Simulation summary

Formula & Space group & Case & lab value & Functional & Result \\
\hline
Janus SnSSe & P3m1 & - & - & r²SCAN+D3(BJ) & lowest zone-center optical phonon frequency (negative if imaginary) 145.3 1/cm; ε$_{∞}$ (isotropic average) 7.885; mean long-wavelength refractive index 2.808 \\
monoclinic NiRuSi$_{2}$ & P2$_{1}$ & - & - & DFT-r2SCAN & lowest zone-center optical phonon frequency (negative if imaginary) 143.8 1/cm \\
low cristobalite (SiO$_{2}$) & - & -1.2% uniaxial strain parallel to [100] & unstrained SiO2 (P41212): electronic permittivity 2.2 (along c); unstrained SiO2 (low cristobalite, P41212): refractive index 1.486 (at 589 nm, mean refractive index over directions) & DFT-PBEsol & lowest zone-center optical phonon frequency (negative if imaginary) 40.53 1/cm; ε$_{∞}$ (isotropic average) 2.272; mean long-wavelength refractive index 1.507 \\
hexagonal TiHfN$_{2}$ & P$\bar{6}$m2 & - & - & PET-OMAD-S (machine-learned potential) & lowest zone-center optical phonon frequency (negative if imaginary) 184.3 1/cm \\
tetragonal Bi$_{2}$O$_{2}$Se & I4/mmm & +4.5% uniaxial strain parallel to [001] & - & DFT-PBEsol & lowest zone-center optical phonon frequency (negative if imaginary) 26.35 1/cm \\
trigonal Zn$_{2}$Cd$_{2}$S$_{3}$Se & P3m1 & biaxially strained by +1% in the (0001) plane & - & MACE-MPA-0 (machine-learned potential) & lowest zone-center optical phonon frequency (negative if imaginary) 19.14 1/cm \\
rhombohedral In$_{2}$O$_{3}$ & - & - & In2O3 (Ia-3): electronic permittivity 4.08 (single crystal), refractive index 1.95 (at 1250 nm) & r²SCAN+D3(BJ) & lowest zone-center optical phonon frequency (negative if imaginary) 128.9 1/cm; ε$_{∞}$ (isotropic average) 4.444; mean long-wavelength refractive index 2.108 \\
orthorhombic AlInPAs & Pmm2 & +1% strain along [001], no Poisson relaxation & - & DFT-PBEsol & lowest zone-center optical phonon frequency (negative if imaginary) 77.48 1/cm \\
hexagonal NbTaC$_{2}$ & P$\bar{6}$m2 & biaxially strained by -2.4% in the (0001) plane & - & DFT (LDA) & lowest zone-center optical phonon frequency (negative if imaginary) 140.1 1/cm \\
Lu2ScAlO6 & P4/mmm & - & - & MACE-MPA-0 (machine-learned potential) & lowest zone-center optical phonon frequency (negative if imaginary) -264.9 1/cm \\
Cs2GeCl6 & Fm-3m & -2.25% biaxial strain in the (001) plane, other dimensions held & - & PET-MAD-S 1.6 (machine-learned potential) & lowest zone-center optical phonon frequency (negative if imaginary) 71.93 1/cm \\
InTe & - & ultrathin sheet & - & PW91 & lowest zone-center optical phonon frequency (negative if imaginary) 29.63 1/cm \\